Calculated properties

crystal; symmetry; system; theory; remark; result; lab value
AgBi2S3Br; P2_1/m; -; DFT-PBEsol; -; "cell parameter a 7.706 angstrom; length of lattice vector b 3.981 angstrom; c 10.86 angstrom; mass density 7.149 g/cm^3; average nearest-neighbor distance ⟨dNN⟩ 2.716 angstrom; cell angle beta (conventional cell) 101.9 degrees"; -
V2Ni2AgO8; P21/c; -; DFT (r2SCAN); -; highest spin moment of any atom 1.680 Bohr magnetons; -
Ru3Ni3P4; Pmm2; +1.6% axial strain along [001] at fixed cross-section; DFT-PBE; -; net magnetization 0.01 μB/atom; -
Ga3AlN4; R3m; -; DFT-PBEsol; -; me* 0.19 m_e; -
SnZnS2; Pm; under biaxial strain of -3% in the (010) plane; rev-vdW-DF2; -; mean atomic volume 23.7 Å³/atom; -
Mg5In; P-62m; ε_[0001] = +0.75%, uniaxial; DFT (LDA); -; mean atomic volume 22.3 Å³/atom; -
Al2B2N3As; P-6m2; -; rev-vdW-DF2; -; formation energy 1.26 eV per atom; -
SrCa; P4/mmm; -; DFT-PBEsol; doubtful; mean atomic volume 46.1 Å³/atom; -
CaCdO2; P4/mmm; -; DFT-PBE; -; minimum optical phonon frequency ω_min at the Γ point (imaginary modes negative) -248.6 cm-1; -
SnMgSiGeN4; Cm; +2% biaxial strain in (001), no Poisson relaxation; DFT (LDA); doubtful; mh* (harmonic average over directions) 0.653 m_e; -
NbMo3S7Se; P3m1; -; DFT (r2SCAN); doubtful: it includes the strain energy of another functional's geometry; formation energy -0.97 eV per atom; -
CaPbF4; P4/nmm; -; HSE06@PBE; -; computed smallest valence-to-conduction band gap at the same k-point 5.404 eV; -
rock salt AgBr; Fm-3m; -; DFT-PBE; -; mean atomic volume 24.9 Å³/atom; volume = 24.04 Å³/atom (diffraction)
CdZnSSe; P3m1; -3% biaxial strain in (0001), no Poisson relaxation; DFT-PBEsol; -; "mh* (harmonic average over directions) 0.255 m_e; mean in-plane stress (negative in compression) -4.411 GPa"; -
GeHfO4; Cmmm; -; GW (G0W0@PBEsol); -; computed smallest valence-to-conduction band gap at the same k-point 3.196 eV; -
Na5FBr4; I4/mmm; -; SevenNet-0 (machine-learned potential); -; "single-crystal elastic constant C44 8.74 GPa; VRH Poisson's ratio 0.316; polycrystalline longitudinal sound velocity 3.596 km/s; S-wave velocity of the polycrystalline material 1.864 km/s; θD from the mean sound velocity 207.2 K"; -